Simulation summary

When NaTi2CSb (P4/mmm) is calculated with WC (remark: doubtful: it includes the strain energy of another functional's geometry), the E_f is -0.20 eV/atom.
When Cr1 Pb1 (P6_3/mmc) (lattice fixed to that of CrSb) is calculated with PBE, the mean distance to the closest neighbouring atom is 2.743 Å and the ⟨d⟩ from the Pb site to its 6 NNs is 2.743 Å.
We ran non-SCC DFTB (tight binding) on SiO2 (C2) (at 5 GPa) and found that its cell volume per atom is 14.6 Å3/atom. In the lab, SiO2 (P3121) at ambient pressure shows a volume of 12.62 Å³/atom (diffraction).
We ran r²SCAN on C1 N3 Nb4 (Pmm2) and found that its calculated VBM–CBM gap is 0.00 eV.
We ran LDA on Ba1 Hf1 O6 Sr1 Ti1 (Pmm2) (under biaxial strain of -1.5% in the (001) plane) and found that its largest Hf–ligand distance in the first coordination shell is 2.084 Å and its strain perpendicular to the (001) plane is 1.203 %.
When Cd1 Mn1 (Pm-3m) is calculated with PBE, the E_f is 0.28 eV/atom.
When Al4TeSeS2 (P3m1) is calculated with PET-OMAD-S+D3(BJ) (machine-learned potential), the arithmetic mean of the Voigt and Reuss shear moduli is 20.02 GPa, the Young's modulus (Voigt–Reuss–Hill average) is 50.68 GPa, the elastic stiffness coefficient c11 is 87.68 GPa, the elastic stiffness coefficient c12 is 24.23 GPa, the elastic stiffness coefficient c13 is 16.20 GPa and the elastic stiffness coefficient c33 is 49.90 GPa.
We ran PBE on wurtzite BeSe (P6_3mc) (under biaxial strain of +3% in the (0001) plane) and found that its cell volume per atom is 18.3 Å3/atom.
When Se2 Sn1 Sr1 (Fd-3m) is calculated with PBEsol, the calculated VBM–CBM gap is 1.40 eV.
When Cd4 O8 Si1 Sn1 (F-43m) is calculated with LAK (remark: doubtful), the harmonic average of the effective mass of holes over crystal directions is 1.426 mₑ.
We ran GFN1-xTB (tight binding) on SiGe3 (P-4m2) and found that its cell volume per atom is 23.7 Å3/atom.
We ran PBEsol on ScP2S4I (P4/mmm) (at 3 GPa) and found that its mean density of states in a window of roughly ±0.2 eV centred on EF is 0.274 states/eV per atom.
When Co2 Cu3 (R-3m) (+3% (0001) biaxial strain, out-of-plane dimension fixed) is calculated with PBEsol, the mean density of states in a window of roughly ±0.2 eV centred on EF is 0.942 states/eV per atom, the spin polarisation near the Fermi level is -63.83 %, the highest spin moment of any atom is 1.594 μ_B, the energy difference ΔE with respect to the unstrained lattice is 26.15 meV atom⁻¹ and the average of the two in-plane principal stresses (tension taken as positive) is 12.10 GPa.
When Mn6 Sc1 Sn6 (P6/mmm) is calculated with r²SCAN (remark: doubtful: it includes the strain energy of another functional's geometry), the E_f is -0.15 eV/atom.
When Ga1 In3 S1 Se3 (P3m1) (under biaxial strain of -0.5% in the (0001) plane) is calculated with PBE+D3(BJ), the harmonic average of the effective mass of holes over crystal directions is 0.176 mₑ, the energy difference ΔE with respect to the unstrained lattice is 0.384 meV atom⁻¹ and the average of the two in-plane principal stresses (tension taken as positive) is -0.432 GPa.
When Li2ZnOSe (P4/mmm) (-1.2% uniaxial strain along [100]) is calculated with MACE-MPA-0 (machine-learned potential) (remark: without LO-TO splitting), the highest Γ-point phonon frequency is 532 cm-1.
When As1 Ce1 Ni1 (P6_3/mmc) is calculated with PBEsol, the E_f is -1.01 eV/atom.
We ran PET-OMat-S (machine-learned potential) on PbSnBi2 (R3m) (at 6 GPa) and found that its cell volume per atom is 29.8 Å3/atom.
We ran GFN1-xTB (tight binding) on C3 N3 Nb1 Ti5 (Cm) (-1.6% strain applied along the [100] axis) and found that its cell volume per atom is 8.9 Å3/atom.
When Ga2 N3 Y1 (P3m1) is calculated with r²SCAN (remark: doubtful), the harmonic average of the effective mass of holes over crystal directions is 1.078 mₑ.
When rosiaite-type NiSb2O6 is calculated with WC, the highest spin moment of any atom is 1.607 μ_B. Measurements on NiSb2O6 (P42/mnm) find an ordered moment of 1.6 μB (for Ni, 1.5 K, neutron powder diffraction).
We ran HSE06@PBE on θ-Al2O3 (C2/m) and found that its calculated minimum direct band gap is 6.804 eV. Measurements on Al2O3 (α, R-3c) find a band gap of 8.7 eV (single crystal).
When Co1 Cu1 Pt1 Ti1 (Pmmm) (lattice fixed to that of TiCoPtAl) is calculated with PBEsol, the magnetization M is 0.00 μB per atom.
We ran PBEsol on a sheet of Cl1 P1 W1 (isotropic in-plane strain of +2%) (remark: doubtful) and found that its ionization energy is 6.30 eV.